At the PBE level, a (001)-oriented surface of CdO₆Y₂Zr (P2₁/c) (d_slab = 5.8 Å) shows a valence band maximum below the vacuum level of 5.93 eV.
According to PBEsol, a (11-20)-oriented surface of C₂HfSi (P3m1) (d_slab = 6.6 Å) has a conduction band minimum below the vacuum level of 2.80 eV.
According to PBEsol, a (001)-oriented surface of Bi₂Ca (Cmcm) (d_slab = 11.3 Å) has a mean nearest-neighbor separation of 3.201 Å, a film thickness t from the outermost nuclear positions of 9.228 Å and a minimum atomic pair distance r_min of 3.019 Å.
At the LDA level, a (001)-oriented surface of EuTe (Fm-3m) (d_slab = 15.9 Å) (remark: doubtful: it includes the strain energy of another functional's geometry) shows a specific surface energy of 0.49 J/m2.
According to HSE06@PBE, a (11-20)-oriented surface of ordered Ga₀.₅Al₀.₅As₀.₅Sb₀.₅ (P3m1) (d_slab = 6.2 Å) has a valence band maximum below the vacuum level of 5.36 eV.
According to PW91, a (001)-oriented surface of cubic CTi (d_slab = 17.2 Å) (remark: doubtful: it includes the strain energy of another functional's geometry) has a specific surface energy of 1.58 J/m2. In experiments on CTi (Fm-3m), the mean surface energy is 1.19 J/m² (face).
According to LDA, a (110) surface slab of AgAl₂Cu (thickness ~8 Å, Ni replacing the outermost Ag atoms) has an E_vac − EF of 3.94 eV.
According to PBE, a (111)-oriented surface of L12 Fe₃Pt (d_slab = 6.5 Å) has an E_vac − EF of 4.82 eV.
According to PET-OMat-S (machine-learned potential), a (100)-oriented surface of NbO₄Ti (Cmmm) (d_slab = 6.6 Å) has a specific surface energy of 0.46 J/m2.
At the PBEsol level, a (110)-oriented surface of Ni₃Pd (Pmmm) (d_slab = 8.3 Å) shows a mean nearest-neighbor separation of 2.440 Å, a film thickness t from the outermost nuclear positions of 6.418 Å and a minimum atomic pair distance r_min of 2.382 Å.
At the PBEsol level, Ca3AuN (Pm-3m) shows a unit cell dimension a of 4.765 Å. Experiment gives Ca3AuN (Pm-3m) a = 4.822 Å (diffraction).
According to PBE, the point defect Ta_Pb in C₄PbSi₃ (P3m1) (substituted fraction x = 1/4) has a unit cell dimension a of 3.201 Å, a lattice constant c of 10.93 Å, a mean dopant–neighbour distance over the 4 closest atoms of 2.067 Å and a relative change in mean atomic volume of -1.620 %.
At the HSE06@PBE level, a (11-20)-oriented surface of ClFSr (P6₃/mmc) (d_slab = 4.1 Å) shows a valence band maximum below the vacuum level of 8.83 eV.
At the PBE level, a (010)-oriented surface of ordered Si₀.₅Ge₀.₅ (Pmm2) (H-terminated 21.8 Å slab) shows a conduction band minimum below the vacuum level of 3.69 eV.
At the PBE level, a (110)-oriented surface of Cu₄Zn (I4/m) (d_slab = 8.2 Å) shows a mean nearest-neighbor separation of 2.504 Å, a film thickness t from the outermost nuclear positions of 7.093 Å and a minimum atomic pair distance r_min of 2.465 Å.
According to r2SCAN, ordered YSc₀.₅Ga₀.₅N₂ (R3m) has a cell volume per atom of 12.5 Å^3/atom.
At the SevenNet-l3i5 (machine-learned potential) level, the point defect Va_N⁰ (site 2 of 2) in beta-N₄Si₃ (supercell size: 42 atoms, chemical potential limit: Si-rich) shows a ΔEf of 3.28 eV.
At the LDA level, Cu3Sn (P63/mmc) shows an average DOS within approximately ±0.4 eV of the Fermi level of 0.261 states/eV per atom.
According to r2SCAN+D3(BJ)-ATM+SOC, S₃SeTaW (P3m1) has an average DOS within approximately ±0.4 eV of the Fermi level of 0.316 states/eV per atom.
According to r2SCAN, the (110) surface of Hf5CN4 (I4/m) (10.2 Å film) has an E_vac − EF of 2.60 eV.
According to PBE, HfZr2N3 (Pmmn) has a unit cell dimension a of 3.231 Å, a b lattice parameter of 4.575 Å and a lattice constant c of 9.726 Å.
According to PBE+D3, a neutral Mg vacancy in SrMg2Bi2 (P-3m1) (30-atom cell, from the pure elements) (remark: doubtful: it includes the strain energy of another functional's geometry) has a ΔEf of 2.04 eV.
According to RPBE, the (110) surface of β1-NiZn (P4/mmm) (11.3 Å film) has an average DOS within approximately ±0.2 eV of the Fermi level of 0.387 states/eV per atom.
At the PBEsol level, a neutral Sb interstitial in SbFeSe3 (R3) (30-atom cell) shows a theoretical HOMO-LUMO energy gap ΔEHL of 0.000 eV.
At the RPBE level, a (100)-oriented surface of PtSi₂Ti (Pmn2₁) (d_slab = 4.0 Å) shows an E_vac − EF of 4.30 eV.
According to vdW-DF-cx, the point defect In_W in S₄VW (P-6m2) (substituted fraction x = 1/4) has an average DOS within approximately ±0.4 eV of the Fermi level of 0.554 states/eV per atom, a spin polarization ratio near the Fermi energy of -14.26 %, a total magnetization of the cell of 2.718 μB and a maximum atom-resolved spin moment of 0.715 μB.
At the r2SCAN level, the point defect Va_Hf⁰ (site 2 of 2) in ordered Hf₀.₇₅Zr₀.₂₅O₂ (I-42m) (calculated in a cell of 48 atoms) shows a total magnetization of the cell of 4 μB and a maximum atom-resolved spin moment of 0.748 μB.
According to PBEsol, gamma-CuI (F-43m) has a cell volume per atom of 26.2 Å^3/atom. As measured, CuI (F-43m) has a volume of 29.08 Å³/atom (diffraction).
According to PBE, the point defect Zr_Ti in osbornite (NTi) (12.5% Zr doping) has an average DOS within approximately ±0.4 eV of the Fermi level of 0.402 states/eV per atom.
According to MACE-MPA-0 (machine-learned potential), AlInO₃ (R32) has an incompressibility of 186 GPa.
According to r2SCAN, wurtzite CdTe (P63mc) (remark: doubtful: it includes the strain energy of another functional's geometry) has a heat of formation of -0.56 eV/atom. In the lab, CdTe (F-43m) shows a formation enthalpy of -93 kJ/mol (298 K, thermochemical tables).
According to PBEsol, GeSi5 (P21/m) (remark: doubtful) has an electron effective mass of 0.26 m_0.